Computed values

BaMn<sub>2</sub>P<sub>2</sub> [I4/mmm] was studied in BEEF-vdW, where its Mn spin moment equals 3.27 Bohr magnetons. Experiment gives BaMn2P2 (I4/mmm) an ordered moment of 4.2 μB (for Mn, give or take 0.1, at a low temperature).

K<sub>2</sub>S [Fm-3m] was studied in rev-vdW-DF2, where its volume equals 33 Å3/atom. In the lab, it shows a volume of 33.65 Å³/atom (diffraction).

Ca<sub>3</sub>Fe<sub>2</sub>Si<sub>3</sub>O<sub>12</sub> garnet was studied in RPBE, where its volume equals 12 Å3/atom. Experiment gives it a volume of 10.96 Å³/atom (diffraction).

Within optB86b-vdW, rock-salt EuS [Fm-3m] is found to have a magnetic moment of 3.5 μB/atom. Experiment gives it a saturation moment per atom of 3.5 μB (powder, SQUID magnetometry).

jeppeite (K<sub>2</sub>Ti<sub>6</sub>O<sub>13</sub>) was studied in BLYP, where its formation energy per atom equals -3.1 eV per atom.

MoF<sub>5</sub> [C2/m] was studied in MS2, where its unit-cell parameter a equals 9.851 angstrom, its length of lattice vector b equals 14.401 angstrom, its c lattice constant equals 5.606 angstrom and its β equals 91.97 degrees. Measurements on it find a = 9.65, b = 14.245, c = 5.31 Å (293 K, powder XRD, on the paper's own axes).

Within HSEsol, chalcopyrite AgInSe<sub>2</sub> is found to have a formation energy per atom of -0.5 eV per atom. Experiment gives it a formation enthalpy of -241.8 kJ/mol.

Within RPBE, CaFeSi<sub>2</sub>O<sub>6</sub> hedenbergite (remark: in its own antiferromagnetic order) is found to have a magnetic moment of 0.0 μB/atom.

BaHgSe<sub>2</sub> [Pmc2<sub>1</sub>] (on the r2SCAN+rVV10 structure) was studied in HSE, where its computed band gap E<sub>g</sub> equals 1.6 eV. Experiment gives it a band gap of 1.56 eV (optical diffuse reflectance spectroscopy).

rock-salt KCl [Fm-3m] was studied in r2SCANh, where its TO phonon wavenumber at the Brillouin zone centre equals 145 cm⁻¹. When KCl (Fm-3m) is measured, the zone-centre TO phonon is 142 cm⁻¹ (infrared reflectivity oscillator fit).

Within HSE06+D3, wurtzite AlN [P63mc] is found to have an ε<sub>inf</sub> of 4.11. Experimentally, AlN (P63mc) has an electronic permittivity of 4.6.

Co<sub>2</sub>B [I4/mcm] was studied in MS2, where its magnetic moment equals 0.8 μB/atom. Experiment gives Co2B (I4/mcm) a saturation moment per atom of 0.507 μB (Al2Cu type, bulk magnetic measurements).

monoclinic KLuW<sub>2</sub>O<sub>8</sub> was studied in optB88-vdW, where its longitudinal velocity of sound equals 4.50 km/s, its transverse sound velocity v<sub>t</sub> equals 2.25 km/s and its Debye temperature (Θ<sub>D</sub>) equals 312 K. When KLuW2O8 (C2/c) is measured, the Debye temperature is 303 K (calorimetric, T^3 term of the low-temperature heat capacity).

Within r2SCANh, β-MnS is found to have a computed band gap E<sub>g</sub> of 3.2 eV.

lithium nitrate [R-3c] was studied in GGA-PBEsol, where its volume equals 10 Å3/atom.

Within r²SCAN, delafossite CuGaO2 [R-3m] is found to have a volume of 11 Å3/atom. As measured, CuGaO2 (R-3m) has a volume of 11.32 Å³/atom (diffraction).